Computed values

[HSE06 hybrid DFT] HfTi2In (Pmmm): heat of formation = -0.07 eV/atom
[PET-MAD-S 1.6 (machine-learned potential)] CaPbSO6 (P312): C44 = 44.32 GPa, isotropic Poisson ratio (VRH) = 0.293, longitudinal sound speed in the polycrystalline material = 5.713 km/s, S-wave velocity of the polycrystalline material = 3.090 km/s, θD from the mean sound velocity = 443.6 K
[DFT-LDA] ordered Sc0.25Ga0.25Al0.5N (Cm), -3% uniaxial deformation along [001]: calculated electronic band gap = 3.13 eV
[PET-MAD-S 1.6+D3(BJ) (machine-learned potential)] PSCl (P3m1): heat of formation = -0.27 eV/atom
[Stillinger-Weber (force field)] ZnTe (P3m1): mean atomic volume = 28.4 Å3/atom; vs experiment: ZnTe (F-43m): volume 28.22 Å³/atom (diffraction)
[r2SCAN+D3(BJ)] beta-MgCl2 (P-3m1) (remark: without LO-TO splitting): highest phonon wavenumber at q = 0 (without LO–TO splitting) = 355 cm⁻¹
[DFT (PBEsol)] Nb4Co3Ir (I4/mmm): DOS within ~0.2 eV of EF = 0.951 states/eV per atom
[DFT-LDA] Y2ZnTiO6 (R-3): mean atomic volume = 11.1 Å3/atom
[r2SCAN meta-GGA] MnNi7 (Fm-3m), -0.75% equibiaxial strain in (001) (remark: without LO-TO splitting): highest phonon wavenumber at q = 0 (without LO–TO splitting) = 324 cm⁻¹
[DFT-LDA] TaNb2B6 (R-3m): heat of formation = -0.78 eV/atom
[HSE06 hybrid DFT] ordered In0.75Ga0.25P (Pm): calculated Eg^dir = 1.475 eV; vs experiment: In0.75Ga0.25P (P63mc): band gap 1.6 eV (nanostructure, 10 K, photoluminescence assigned to band-to-band emission)
[rVV10] HfPtTi2S8 (P3m1): heat of formation = -1.25 eV/atom